HISS run on UPS (P4/nmm, no. 129) finished: calculated energy gap = 0.00 eV; vs experiment: band gap = 0 eV (metallic, no gap)